Formula; Space group; Case; Theory; Remark; Result; experiment
chlorargyrite (AgCl); -; (001) face, film 16.8 angstroms in thickness; DFT-LDA; doubtful: it includes the strain energy of another functional's geometry; surface energy σ 0.35 J m-2; -
ordered Hf₀.₅Ti₀.₅O₂; C2/m; neutral vacancy on the O sublattice (V_O) (site 2 of 4), periodic cell with 36 atoms; DFT-LDA; -; "calculated largest Eg near the Fermi energy 2.602 eV; calculated energy of the lowest unoccupied state relative to the highest occupied state 0.029 eV"; Hf0.5Ti0.5O2 (orthorhombic, Pbcn): optical gap 3.42 eV (film, annealed, indirect allowed transition, XPS Hf:Ti 0.38:0.62, optical absorption)
TiIn; P4/mmm; (110) surface, 4.2 Å film; GGA-PBEsol; -; calculated band gap Eg 0.00 eV; -
FeCo3; -; (001) film, about 8 Å thick ({111} on the underlying cubic axes), with Mn for the outermost Fe; GGA-PBEsol; -; calculated band gap Eg 0.00 eV; -
TaNbN; P31m; -; r2SCAN meta-GGA; -; N(E) within ~0.4 eV of EF 0.365 states/eV per atom; -
Ta2O5; Pmmn; (010) surface, 19.7 Å film; r2SCAN meta-GGA; -; calculated smallest valence-to-conduction band gap at the same k-point 2.309 eV; bulk Ta2O5 (Amm2): band gap 4.0 eV (powder, diffuse reflectance)
ordered MoS₁.₅Se₀.₅; P3m1; neutral antisite Mo on the S sublattice (Mo_S) (site 3 of 3), periodic cell with 24 atoms; PBE0; doubtful; "total magnetization of the cell 2 μB; maximum spin magnetic moment on a single atom 2.052 μB"; -
β-Sn-type InSb; -; (100) face, film 17.4 angstroms in thickness; GGA-PBE; -; N(E) within ~0.2 eV of EF 0.434 states/eV per atom; -
theta-TaN; P-6m2; O substituting for N, 1 in 18; GGA-PBE; doubtful: it includes the strain energy of another functional's geometry; substitution energy -0.41 eV; -
InGaNAs; P3m1; (112̄0) face, film 7.4 angstroms in thickness; RPBE+D3; -; electron affinity (EA) 4.15 eV; -
rutile SnO2; P42/mnm; (001) surface, 4.9 Å film; HSEsol; -; electron affinity (EA) 5.68 eV; SnO2 (P42/mnm): electron affinity 4.5 eV
ordered ZnSe₀.₅S₀.₅; P3m1; Al at the Zn position (Al_Zn) (next to 3 S and 1 Se), 1 in every 16 substituted; GGA-PBEsol; doubtful; "total magnetization of the cell 0.127 μB; maximum spin magnetic moment on a single atom 0.012 μB"; -
GeSiO4; P21; neutral Si-on-Ge antisite, 24-atom cell; HSE06@PBE; -; "calculated largest Eg near the Fermi energy 6.385 eV; calculated energy of the lowest unoccupied state relative to the highest occupied state 6.385 eV"; -
CuAu-ordered Ga₀.₅Al₀.₅N; -; S at the N position (S_N), 1 in every 16 substituted; revPBE; doubtful: it includes the strain energy of another functional's geometry; substitution energy 2.58 eV; -
MgGeO₃; C2/m; -; SevenNet-l3i5+D3(BJ) (machine-learned potential); -; K0 136 GPa; MgGeO3 (ilmenite, R-3): bulk modulus 195 GPa
LiAlBr₄; Cmmm; neutral vacancy on the Li sublattice (V_Li), periodic cell with 48 atoms; GGA-PBEsol; -; "average nearest-neighbor outward relaxation at the defect site -0.052 Å; maximum atomic displacement in the host lattice 0.124 Å"; -
alpha-quartz SiO₂; -; (0001) face, film 10.9 angstroms in thickness; GGA-PBEsol; -; electron affinity (EA) 4.71 eV; SiO2 (amorphous): electron affinity 0.9 eV (298 K)
zinc blende CdO; -; neutral vacancy on the O sublattice (V_O), periodic cell with 32 atoms; revPBE; -; "calculated largest Eg near the Fermi energy 1.244 eV; calculated energy of the lowest unoccupied state relative to the highest occupied state 1.244 eV"; undoped CdO (Fm-3m): optical gap 2.1 eV (mostly optical values, may exceed electronic gap)
GaAlP2; R3m; (11-20) surface, 9.7 Å film; LAK; -; electron affinity (EA) 4.28 eV; -
Pt₂Si; I4/mmm; (100) face, film 7.9 angstroms in thickness; GGA-PBE; doubtful: it includes the strain energy of another functional's geometry; surface energy σ 1.57 J m-2; -
WMo₃S₆Se₂; P3m1; neutral vacancy on the Se sublattice (V_Se) (next to 3 W), 36-atom supercell, elemental reference states; PET-OMat-S (machine-learned potential); doubtful: it includes the strain energy of another functional's geometry; defect formation enthalpy ΔHf 2.39 eV; -
MnB₂; P6/mmm; neutral interstitial O atom (Oᵢ), 24-atom cell, Mn-rich growth conditions; GGA-PBEsol; -; defect formation enthalpy ΔHf 3.22 eV; -
rock salt LiCl; Fm3̄m; Se at the Cl position (Se_Cl), 1 in every 27 substituted; GGA-PBEsol; -; "cell length a 5.088 Å; mean dopant-site bond length (CN = 6) 2.627 Å; change in average atomic volume 0.896 %"; -
Cu3Sn2Bi; P-3m1; -; PET-OMat-S (machine-learned potential); -; heat of formation 0.04 eV per atom; -